{"compound": "BaCl2F8", "space_group": "I422", "method": "G0W0 with spin-orbit coupling", "calculated band gap [eV]": 7.88}
{"compound": "Ba3SiO3", "space_group": "Cmcm", "method": "r2SCAN", "calculated band gap [eV]": 1.09}
{"compound": "WSeCl3", "space_group": "C2/m", "method": "HSE06", "calculated band gap [eV]": 2.12}
{"compound": "Pb2VTcO6", "space_group": "P4/nbm", "method": "r2SCAN+U", "calculated band gap [eV]": 0.53}
{"compound": "cubic Rb2TeI6", "method": "HSE06", "calculated band gap [eV]": 1.70, "measured": "Rb2TeI6 (P4/mnc): optical gap = 1.46 eV (300 K, diffuse reflectance)"}
{"compound": "Sr2InSbO6", "space_group": "P21/c", "method": "HSE06", "calculated band gap [eV]": 3.56, "measured": "optical gap = 4.0 eV (roughly, leaving aside a weak absorption at lower energies, at room temperature, by diffuse reflectance, on a powder)"}
{"compound": "Li2S", "space_group": "Pnma", "method": "HSE06", "calculated band gap [eV]": 4.93}
{"compound": "filled skutterudite LaFe4P12", "method": "PBE", "calculated band gap [eV]": 0.00, "measured": "band gap = 0 eV (LaFe4P12 type, a metal, no gap)"}
{"compound": "CrRhSbO6", "space_group": "P42nm", "method": "r2SCAN+U", "calculated band gap [eV]": 0.15}
{"compound": "MoN2", "space_group": "P63/mmc", "method": "HSE06", "calculated band gap [eV]": 1.58}
{"compound": "LuIr2Te4I3", "space_group": "P-1", "method": "r2SCAN+D4", "calculated band gap [eV]": 0.67}
{"compound": "Cs2Se", "space_group": "I4/mmm", "method": "HSE06", "calculated band gap [eV]": 1.64}
{"compound": "Th3P4-type La3Te4", "method": "PBE", "calculated band gap [eV]": 0.00}
{"compound": "SrHgO2", "space_group": "P63/mmc", "method": "HSE06", "calculated band gap [eV]": 4.01}
{"compound": "NiPdP2S2", "space_group": "P21", "method": "HSE06", "calculated band gap [eV]": 1.55}
{"compound": "Bi2ReO6F", "space_group": "Cc", "method": "r2SCAN+rVV10", "calculated band gap [eV]": 2.64}